{"compound": "B2 BePd", "space_group": "Pm-3m", "method": "DFT (PBEsol)", "V/N [Å3/atom]": 11.0, "measured": "volume 11.13 Å³/atom (diffraction)"}
{"compound": "Ti2RuCu", "space_group": "P4mm, No. 99", "method": "PET-OMAD-S (machine-learned potential)", "V/N [Å3/atom]": 14.0}